Computed values

compound & symmetry & system & theory & remark & result & observed \\
\hline
RhCu$_{5}$Al$_{6}$ & Pmmm, no. 47 & neutral Rh$_\text{Cu}$ defect (next to 8 Al, 5 Cu and 1 Rh), supercell size: 24 atoms & GGA-PBEsol & - & density of states N(E) averaged over approximately E$_{F}$ ± 0.4 eV 0.250 states/eV per atom & - \\
AgInSn (010) surface & Cm, no. 8 & 8.5 Å thick film & GGA-PBEsol & doubtful & density of states N(E) averaged over approximately E$_{F}$ ± 0.2 eV 0.282 states/eV per atom & - \\
gallium(III) phosphate & I-4, no. 82 & - & GGA-PBEsol & - & volume 15.0 Å^3/atom & GaPO4 (P3121): volume = 12.74 Å³/atom (293 K, diffraction) \\
Ga2Al2GeO8 & C2/m & Cl substituting for O (next to 2 Al), 1 in 16 & GGA-PBE & - & a-axis lattice constant 13.57 Å; b-axis length 3.015 Å; c-axis lattice parameter 9.891 Å; doped-site bond distance d$_{avg}$, averaged over the 2 nearest neighbours 2.203 Å; change in cell volume per atom 10.68 % & - \\
Na$_{3}$Sc$_{3}$Ag$_{6}$AsP$_{5}$ & P3, no. 143 & - & PET-MAD-S 1.6 (machine-learned potential) & - & volume 18.5 Å^3/atom & - \\
PdNi$_{3}$ & Pmmm, no. 47 & - & MEAM (force field) & - & lowest optical phonon frequency at Γ (imaginary shown as negative) 136.5 cm-1 & - \\
PtCo$_{2}$Si$_{6}$ (001) surface & Immm, no. 71 & 17.3 Å thick film & r²SCAN & - & density of states N(E) averaged over approximately E$_{F}$ ± 0.2 eV 0.349 states/eV per atom & - \\
HfTiN & Cmmm, no. 65 & Fe$_\text{Ti}$ defect, 1 in every 8 substituted & SevenNet-l3i5 (machine-learned potential) & - & substitution energy E$_{sub}$ 2.36 eV & - \\
ordered In$_{0.5}$Al$_{0.5}$As$_{0.5}$Sb$_{0.5}$ (11-20) surface & P3m1, no. 156 & 8.5 Å thick film & GGA-PBE & doubtful: it includes the strain energy of another functional's geometry & surface formation energy 0.28 J/m² & - \\
ordered W$_{0.5}$Mo$_{0.5}$N & Pnnm, no. 58 & - & LDA & - & formation energy from the elements -0.75 eV per atom & - \\
L12 MnZn$_{3}$ (111) surface & - & 8.8 Å thick film & LDA & not the ground state & net magnetization 0.89 μ_B/atom & - \\
ordered In$_{0.5}$Ga$_{0.5}$B$_{3}$N$_{2}$P$_{2}$ & Cm, no. 8 & - & GGA-PBEsol & - & density of states N(E) averaged over approximately E$_{F}$ ± 0.4 eV 0.111 states/eV per atom & - \\
wurtzite carborundum & - & - & HSE06@PBE & - & computed smallest valence-to-conduction band gap at the same k-point 5.041 eV & SiC (cubic, F-43m): smallest direct gap = 6.0 eV (300 K) \\
CaCdBr$_{4}$ & - & nanosheet & GGA-PBE & - & ionization potential 7.42 eV & - \\
diamond (carbon) & - & B$_\text{C}$ defect, 1 in every 32 substituted & WC & doubtful: it includes the strain energy of another functional's geometry & substitution energy E$_{sub}$ 1.14 eV & - \\
YSc$_{4}$N$_{5}$ (100) surface & C2/m, no. 12 & 4.7 Å thick film & GGA-PBE & - & ⟨d$_{NN}$⟩ 2.031 Å; distance between the top and bottom atomic planes of the slab 3.264 Å; closest atom–atom distance 1.988 Å & - \\
zinc-blende gallium monoarsenide (110) surface & F-43m, no. 216 & 14.1 Å thick film & HSE06@PBE & - & electron affinity 3.91 eV & electron affinity = 4.07 eV (single crystal, (110) face, photoelectric threshold minus gap) \\
diindium pentatelluride & I4/m, no. 87 & - & GGA-PBEsol & - & volume 33.2 Å^3/atom & In2Te5 (C2/c): volume = 35.19 Å³/atom (diffraction) \\
NaMnH4 & Cmmm & (010) surface, 10.2 Å film & GGA-PBE & - & computed E$_{g}$ 0.00 eV & - \\
TiMo$_{5}$Co$_{4}$Si$_{6}$ & Amm2, no. 38 & - & r²SCAN & - & volume 12.9 Å^3/atom & - \\
B2 PtAl & Pm-3m, no. 221 & - & GGA-PBE & - & density of states N(E) averaged over approximately E$_{F}$ ± 0.2 eV 0.334 states/eV per atom & - \\
LaAl$_{2}$Ge$_{2}$ & P-3m1, no. 164 & Sb$_\text{Ge}$ defect, 1 in every 12 substituted & optB86b-vdW & doubtful: it includes the strain energy of another functional's geometry & substitution energy E$_{sub}$ 0.43 eV & - \\
WS2 & - & Br substituting for S in a sheet, 1 in 24 & GGA-PBEsol & doubtful & workfunction 3.99 eV & - \\
TiGeSi (110) surface & F222, no. 22 & 8.4 Å thick film & r²SCAN & - & surface formation energy 1.96 J/m² & - \\
Ga$_{2}$AlPAs$_{2}$ (11-20) surface & P3m1, no. 156 & 4.0 Å thick film & GGA-PBE & - & surface formation energy 0.51 J/m² & - \\
MoReS$_{2}$Te$_{2}$ & Cm, no. 8 & nanosheet, layer count 2 & PBE+D3(BJ) & doubtful & workfunction 3.87 eV & - \\
InAlN2 & P3m1 & neutral Al vacancy, 36-atom cell & GGA-PBE & doubtful: the moment doesn't fit the electron count, so bands are partly filled on this k-mesh & cell spin magnetic moment 2.866 μ_B; largest single-site spin moment (m$_{max}$) 0.226 μ_B & - \\
TiSeTe & P3m1, no. 156 & nanosheet, layer count 2 & PBE+D3(BJ) & doubtful & workfunction 4.76 eV & - \\
ordered In$_{0.5}$Ga$_{0.5}$Se$_{0.25}$S$_{0.75}$ & - & nanosheet & PBEsol+D3 & - & computed E$_{g}$ 1.87 eV & - \\
Al & Fm-3m & (001) surface, 8.1 Å film & RPBE & - & surface formation energy 0.91 J/m² & Al (Fm-3m): mean surface energy = 0.98 J/m² (solid-vapor surface) \\
half-Heusler LiInSn & F-43m & (110) surface, 11.8 Å film & GGA-PBEsol & - & surface formation energy 0.55 J/m² & - \\
WSi2 & - & (110) film, about 9 Å thick, with Nb for the outermost W & GGA-PBE & - & density of states N(E) averaged over approximately E$_{F}$ ± 0.2 eV 0.585 states/eV per atom & - \\